[DFT-HSE06] Cu2GaAlO4 [P2/m]: theoretical smallest direct gap = 3.060 eV
[DFT-PBE] MnFeNi [Cm, monoclinic], -0.75% strain applied along the [010] axis: lattice constant a = 4.338 Å, lattice constant b = 2.482 Å, lattice constant c = 6.103 Å, density = 8.565 g/cm³, mean distance to the nearest neighbour = 2.446 Å, shortest distance from Fe to its first shell of neighbours = 2.427 Å
[HSE06@PBE] Cs2Pb2Br5I [Cmmm, orthorhombic], +1.6% (010) biaxial strain: theoretical band gap = 2.1 eV
[GLLB-SC] ordered Ge0.25Si0.75O2 [Cmmm, orthorhombic], +1.5% (001) biaxial strain: hole mass (harmonic mean over directions) = 1.444 m_e
[DFT-PBE] GaIn2Sb3 [P3m1, trigonal]: density = 5.403 g/cm³, mean distance to the nearest neighbour = 2.775 Å, lattice constant a = 4.584 Å, lattice constant c = 11.23 Å, mean distance from the In site to its 4 nearest neighbours = 2.838 Å
[GLLB-SC] Tl2O, sheet: theoretical band gap = 2.2 eV
[DFT-r2SCAN] MnFeRh2 [P4/mmm, tetragonal]: density of states within about 0.4 eV of the Fermi level = 0.698 states/eV per atom, largest spin moment on one atom = 3.848 μB
[PBE+D3(BJ)] ScNbPS2 [R3m, rhombohedral], -0.5% (0001) biaxial strain: strain normal to the (0001) plane = 0.309 %
[DFT-PBE] cubic perovskite LaAlO3: lattice constant a = 3.819 Å, density = 6.374 g/cm³, mean distance to the nearest neighbour = 2.068 Å, shortest distance from La to its first shell of neighbours = 2.701 Å, longest distance from La to its first shell of neighbours = 2.701 Å; vs experiment: a = 3.818 Å (ideal cubic perovskite); LaAlO3 (perovskite, R-3c): density = 6.532 g/cm³ (from unit-cell volume)
[DFT-PBEsol] MoGeSi [I4mm, tetragonal], +0.75% (001) biaxial strain: volume = 14 Å³/atom
[DFT-PBE] Pb2MnHgO4 [P4/mmm, tetragonal]: lattice constant a = 3.762 Å, lattice constant c = 10.31 Å, density = 8.356 g/cm³, mean distance to the nearest neighbour = 2.256 Å, shortest distance from Hg to its first shell of neighbours = 3.224 Å, longest distance from Hg to its first shell of neighbours = 3.224 Å
[DFT-PBEsol] zinc-blende Si0.5Sn0.5: mean electron mass = 0.13 m_e
[SCAN] InBSbAs [P3m1]: theoretical band gap = 0.0 eV
[PET-OMat-S (machine-learned potential)] ordered Cd0.2Hg0.8S [I-4m2, tetragonal], +1.5% strain applied along the [110] axis: volume = 27 Å³/atom
[SevenNet-0 (machine-learned potential)] BaLaZr2O6 [Fm-3m]: lowest optical phonon at the zone centre (negative if imaginary) = -178.2 cm⁻¹
[Stillinger-Weber (force field)] ordered ZnSe0.5Te0.5 [P2, monoclinic] (remark: doubtful: it relaxed to a cell whose proportions differ from the given one's by over 8%): bulk modulus = 93 GPa
[PBEsol+U] rhodochrosite (MnCO3): net moment = 0.0 μB/atom
[DFT-PBEsol] SnO2 [C2], -2% biaxial strain in the (001) plane: longest distance from O to its first shell of neighbours = 1.970 Å, strain normal to the (001) plane = 2.122 %
[LAK] TiIrO4 [Cmmm, orthorhombic], shear strain of +3.6% between the [010] and [100] directions: density of states within about 0.2 eV of the Fermi level = 0.387 states/eV per atom
[DFT (LDA)] marcasite-type RuTe2: theoretical band gap = 0.4 eV; vs experiment: RuTe2 (phase not stated): band gap = 0.25 eV
[DFT (LDA)] trigonal Se [P3_221, trigonal], +0.8% (0001) biaxial strain: volume = 23 Å³/atom; vs experiment: unstrained Se (P3121): volume = 27.26 Å³/atom (diffraction)
[DFT (LDA)] CoAl5 [R-3c, rhombohedral]: elastic constant C33 = 171.0 GPa, elastic constant C44 = 9.34 GPa
[DFT-PBEsol] K2TeBr3I3 [R3m, rhombohedral] (remark: doubtful): hole mass (harmonic mean over directions) = 0.910 m_e
[PBE+D3] CuSnO2 [P4/nmm, tetragonal] (remark: doubtful: it includes the strain energy of another functional's geometry): energy of formation = -0.9 eV/atom
[MACE-MPA-0+D3(BJ) (machine-learned potential)] GaAlO3 [R32, rhombohedral]: volume = 9 Å³/atom
[DFT-r2SCAN] FeSi-type RuGe: bulk modulus = 186 GPa
[DFT-PBE] NiFe [Pm-3m, cubic]: density of states within about 0.2 eV of the Fermi level = 1.572 states/eV per atom, mean Fermi velocity = 2.457 10⁵ m/s, spin polarisation near the Fermi level = -81.53 %, largest spin moment on one atom = 2.791 μB, energy relative to the CuPt type structure = 76.69 meV/atom; vs experiment: Fe0.5Ni0.5 (alloy, Fm-3m): ordered moment = 2.54 μB (single crystal, for Fe, 300 K, disordered, neutron scattering)
[PET-OMat-S (machine-learned potential)] akimotoite (MgSiO3): bulk modulus = 188 GPa; vs experiment: bulk modulus = 212 GPa (ilmenite, 300 K)
[GW (G0W0@PBE)] Al4TeSeS2 [P3m1, trigonal]: theoretical smallest direct gap = 2.271 eV
[DFT-r2SCAN] alpha-Mg2SiO4, -0.75% strain applied along the [100] axis: longest distance from Mg to its first shell of neighbours = 2.200 Å, mean transverse strain = 0.155 %
[DFT-PBE] Ag2AlBZrO6 [R3m, rhombohedral], constrained to the K2AlBZrO6 lattice: lowest optical phonon at the zone centre (negative if imaginary) = -209.7 cm⁻¹
[DFT (LDA)] LiBS2 [P3m1], -2% uniaxial strain along [0001] (remark: doubtful: the k-points may have missed a band edge, or a crossing of bands): theoretical band gap = 0.7 eV